Calculated properties

In experiments on MgMoO4 (C2/m), the formation enthalpy is -1400 kJ/mol (298 K, Kubaschewski's thermochemical tables). At the optPBE-vdW level, MgMoO4 in Cmcm shows a formation energy per atom of -2.6 eV/atom.

In the lab, AgAl (R-3m) shows a volume of 17.18 Å³/atom (diffraction). According to EAM (force field), AgAl in Cmme (remark: doubtful: it relaxed to a cell whose proportions differ from the given one's by over 8%) has a mean atomic volume of 17 Å3/atom.

At the DFT-PBEsol level, rhombohedral RuCo2Ni2 in No. 166 shows an elastic tensor component C13 of 136.4 GPa, an elastic tensor component C33 of 454.3 GPa, an elastic tensor component C44 of 108.4 GPa, a largest local magnetic moment (spin contribution) of 1.697 μB, a ν_VRH of 0.292 and a longitudinal wave speed c_L in a polycrystal of 6.428 km/s.

At the DFT-r2SCAN level, trigonal Zn2SeTe in No. 156 shows a m_h* (harmonic average over directions) of 0.278 m₀.

According to DFT-r2SCAN, cubic Hf3GeO8 in No. 215 has a bulk modulus of 255 GPa.

At the DFT-HSE06 level, TaWMo4 in P-3m1 shows a calculated band gap E_g of 0.0 eV.

As measured, ZrO2 (phase not stated) at ambient pressure has a thermal conductivity of 1.98 W/(m K) (ceramic). At the DFT-r2SCAN level, rutile-type ZrO2 (at 8 GPa) shows a minimum optical phonon frequency ω_min at the Γ point (imaginary modes negative) of 69.49 1/cm and a lattice thermal conductivity perpendicular to the c axis at room temperature of 17.48 W/m·K.

According to DFT-HSE06, scheelite ZrGeO4 (+1.6% biaxial strain parallel to (100), zero out-of-plane strain) has a calculated band gap E_g of 5.6 eV.

At the SOGGA11 level, rhombohedral Mg2SeTe in No. 166 (uniaxially strained by +1% along [1-100]) shows a strain energy E_s of 0.585 meV atom⁻¹ and a uniaxial stress (tension positive) of 0.870 GPa.

According to HISS+SOC, Zr2VTiSi4 in Pm has a calculated band gap E_g of 0.0 eV.

According to DFT-r2SCAN, tetragonal Mg2AgInSe4 in No. 121 (-0.75% (100) biaxial strain) (remark: without LO-TO splitting) has a highest optical phonon frequency at Γ of 281 1/cm.

Measurements on LaSF (P4/nmm) find a volume of 19.09 Å³/atom (diffraction). According to DFT (LDA), hexagonal LaSF in No. 187 has a mean atomic volume of 19 Å3/atom.